DFT results

Ca₃GeSe₄ in Pmmm, no. 47 | r²SCAN | density 4.161 g/cm3 | nearest-neighbor distance averaged over all atoms 2.915 Å | unit cell dimension a 4.152 Å | b 5.877 Å | unit-cell parameter c 8.321 Å | average Ge-site bond length (6 nearest neighbors) 2.908 Å
WHfS3Se in P3m1 | PBE+D3(BJ) | density 7.497 g/cm3 | nearest-neighbor distance averaged over all atoms 2.496 Å | unit cell dimension a 3.347 Å | unit-cell parameter c 12.27 Å | average Hf-site bond length (6 nearest neighbors) 2.564 Å
Ti₃Pt₃GeSi₂ in P6̄, no. 174 | GGA-PBEsol | density 10.66 g/cm3 | nearest-neighbor distance averaged over all atoms 2.496 Å | unit cell dimension a 6.430 Å | unit-cell parameter c 3.731 Å | average Pt-site bond length (12 nearest neighbors) 2.761 Å
WVO4 in Cmmm, spins alternating (110) planes | GGA-PBE | density 7.622 g/cm3 | nearest-neighbor distance averaged over all atoms 1.970 Å
CdHf₅ in P6̄2m, no. 189 | r²SCAN | density 12.74 g/cm3 | nearest-neighbor distance averaged over all atoms 3.105 Å | unit cell dimension a 5.455 Å | unit-cell parameter c 5.083 Å | average Cd-site bond length (12 nearest neighbors) 3.126 Å
Ta₂S₅ in Pbam, no. 55, at 3 GPa | r²SCAN | density 5.098 g/cm3 | nearest-neighbor distance averaged over all atoms 2.309 Å | min. NN distance for Ta 2.285 Å
PtSi in F-43m | r²SCAN | density 9.462 g/cm3 | nearest-neighbor distance averaged over all atoms 2.334 Å | unit cell dimension a 5.391 Å | min. NN distance for Pt 2.334 Å [observed: PtSi (Pnma): density = 12.4 g/cm³ (300 K)]
GeGa₂Te₄ in I4̄m2, no. 119 | GGA-PBE | density 6.140 g/cm3 | nearest-neighbor distance averaged over all atoms 2.825 Å | unit cell dimension a 5.841 Å | unit-cell parameter c 11.45 Å | average Ga-site bond length (6 nearest neighbors) 2.885 Å
Al₃NSb₂ in I4̄m2, no. 119 | GGA-PBE | density 4.339 g/cm3 | nearest-neighbor distance averaged over all atoms 2.351 Å | unit cell dimension a 3.966 Å | unit-cell parameter c 16.48 Å | average Sb-site bond length (4 nearest neighbors) 2.624 Å
AuGaO₂ in P4mm, no. 99 | r²SCAN+rVV10 | density 8.957 g/cm3 | nearest-neighbor distance averaged over all atoms 2.121 Å | unit cell dimension a 4.210 Å | unit-cell parameter c 3.125 Å | average Au-site bond length (4 nearest neighbors) 2.128 Å
ErTa in P6̄m2, no. 187 | GGA-PBEsol | density 13.69 g/cm3 | nearest-neighbor distance averaged over all atoms 3.072 Å | unit cell dimension a 3.072 Å | unit-cell parameter c 5.169 Å | average Ta-site bond length (12 nearest neighbors) 3.103 Å
TiNb in Cmmm, no. 65 | GGA-PBE | density 6.644 g/cm3 | nearest-neighbor distance averaged over all atoms 2.836 Å | unit cell dimension a 3.271 Å | b 4.633 Å | unit-cell parameter c 4.643 Å | min. NN distance for Nb 2.836 Å
HfMoTe4 in P-6m2 | rev-vdW-DF2 | density 7.910 g/cm3 | nearest-neighbor distance averaged over all atoms 2.813 Å | unit cell dimension a 3.691 Å | average Hf-site bond length (6 nearest neighbors) 2.864 Å
HfVS₄ in Pc, no. 7 | GGA-PBEsol | density 5.662 g/cm3 | nearest-neighbor distance averaged over all atoms 2.396 Å | unit cell dimension a 5.854 Å | b 6.109 Å | unit-cell parameter c 5.867 Å | interaxial angle β in the conventional cell 90.64 °
AuCd-type MoIr | GGA-PBEsol | density 16.45 g/cm3 | nearest-neighbor distance averaged over all atoms 2.702 Å | unit cell dimension a 4.410 Å | b 2.748 Å | unit-cell parameter c 4.800 Å | average Mo-site bond length (12 nearest neighbors) 2.738 Å [observed: a = 4.429, b = 2.752, c = 4.804 Å (polycrystal, X-ray powder diffraction, on the paper's own axes)]
rock-salt SnTe in Fm3̄m, no. 225 | GGA-PBEsol | density 6.619 g/cm3 | nearest-neighbor distance averaged over all atoms 3.138 Å | unit cell dimension a 6.276 Å | average Sn-site bond length (6 nearest neighbors) 3.138 Å [observed: density = 6.15 g/cm³ (solid at the melting point), a = 6.315 Å (B1)]
SrCa₂Pd₃O₆ in Cmmm, no. 65 | GGA-PBE | density 5.955 g/cm3 | nearest-neighbor distance averaged over all atoms 2.169 Å | unit cell dimension a 5.739 Å | b 17.21 Å | unit-cell parameter c 3.293 Å | average Pd-site bond length (4 nearest neighbors) 2.030 Å
rock-salt HfC, -1% biaxial strain in the (110) plane | GGA-PBEsol | density 13.15 g/cm3 | nearest-neighbor distance averaged over all atoms 2.279 Å | shortest C–neighbor distance in the first coordination shell 2.279 Å | maximum first-shell C–neighbour separation r_max 2.297 Å | out-of-plane strain normal to (110) 0.543 % [observed: unstrained HfC (cubic, Fm-3m): density = 12.7 g/cm³]
NbCu in P6̄m2, no. 187 | GGA-PBEsol | density 8.759 g/cm3 | nearest-neighbor distance averaged over all atoms 2.726 Å | unit cell dimension a 2.726 Å | unit-cell parameter c 4.608 Å | average Nb-site bond length (12 nearest neighbors) 2.758 Å
Mg3CdO4 in Pm-3m, +1% biaxial strain in the (001) plane | GGA-PBEsol | density 4.816 g/cm3 | nearest-neighbor distance averaged over all atoms 2.181 Å | shortest Cd–neighbor distance in the first coordination shell 2.181 Å | maximum first-shell Cd–neighbour separation r_max 2.220 Å | out-of-plane strain normal to (001) -0.774 %
Sn₂Pb₃Si₃ in Pm, no. 6 | r²SCAN | density 6.366 g/cm3 | nearest-neighbor distance averaged over all atoms 2.599 Å | unit cell dimension a 7.377 Å | b 4.238 Å | unit-cell parameter c 7.871 Å | interaxial angle β in the conventional cell 90.11 °
Ca₂PbSnF₈ in P4mm, no. 99 | PBE+D3(BJ) | density 5.005 g/cm3 | nearest-neighbor distance averaged over all atoms 2.267 Å | unit cell dimension a 4.350 Å | unit-cell parameter c 9.784 Å | mean first-shell distance at the Ca site 2.665 Å
Tl₂Na₂OBr₂ in I4/mmm, no. 139 | PBE+D3(BJ) | density 5.186 g/cm3 | nearest-neighbor distance averaged over all atoms 2.504 Å | unit cell dimension a 5.256 Å | unit-cell parameter c 14.62 Å | average Tl-site bond length (2 nearest neighbors) 2.628 Å
TiPd austenite | GGA-PBEsol | density 8.349 g/cm3 | nearest-neighbor distance averaged over all atoms 2.711 Å | unit cell dimension a 3.131 Å | average Ti-site bond length (8 nearest neighbors) 2.711 Å [observed: a = 3.18 Å (diffraction)]
β-GaS in P6₃/mmc, no. 194 | PBE+D3(BJ) | density 3.879 g/cm3 | nearest-neighbor distance averaged over all atoms 2.355 Å | unit cell dimension a 3.607 Å | unit-cell parameter c 15.47 Å | average S-site bond length (3 nearest neighbors) 2.355 Å [observed: density = 3.86 g/cm³ (hexagonal (lamellar)), a = 3.587, c = 15.492 Å (hexagonal)]
Hf₃Ta₂Se₈Te₂ in P3m1, no. 156 | PBE+D3(BJ) | density 8.360 g/cm3 | nearest-neighbor distance averaged over all atoms 2.664 Å | unit cell dimension a 3.628 Å | unit-cell parameter c 31.09 Å | average Ta-site bond length (6 nearest neighbors) 2.628 Å
LiAg2Sn in P42/mmc | r²SCAN | density 7.729 g/cm3 | nearest-neighbor distance averaged over all atoms 2.798 Å | unit cell dimension a 6.678 Å | unit-cell parameter c 6.579 Å
ordered Mg₀.₂₅Zn₀.₇₅O in P4̄3m, no. 215, -1.5% uniaxial strain along [001] | GGA-PBE | density 4.800 g/cm3 | nearest-neighbor distance averaged over all atoms 1.990 Å | shortest Zn–neighbor distance in the first coordination shell 2.005 Å | maximum first-shell Zn–neighbour separation r_max 2.005 Å | ⟨ε⊥⟩ 0.635 %
Cs₃NbO₈ in I4̄2m, no. 121 | GGA-PBE | density 4.269 g/cm3 | nearest-neighbor distance averaged over all atoms 1.926 Å | unit cell dimension a 7.511 Å | unit-cell parameter c 8.544 Å | mean first-shell distance at the Cs site 3.281 Å [observed: a = 7.395 Å (powder X-ray diffraction)]
TaSiC₂ in P3m1, no. 156, P3m1 order with 38% unlike pairs | GGA-PBEsol | density 7.940 g/cm3 | nearest-neighbor distance averaged over all atoms 1.961 Å | unit cell dimension a 3.206 Å | unit-cell parameter c 21.91 Å
MgZnFe₂F₁₀ in C2, no. 5 | r²SCAN (remark: not the ground state) | density 3.784 g/cm3 | nearest-neighbor distance averaged over all atoms 1.916 Å | unit cell dimension a 8.465 Å | b 6.100 Å | unit-cell parameter c 7.438 Å | interaxial angle β in the conventional cell 116.6 °
ZnCuO₂ in P4mm, no. 99 | rev-vdW-DF2 | density 5.524 g/cm3 | nearest-neighbor distance averaged over all atoms 1.969 Å | unit cell dimension a 3.869 Å | unit-cell parameter c 3.231 Å | average Cu-site bond length (4 nearest neighbors) 1.953 Å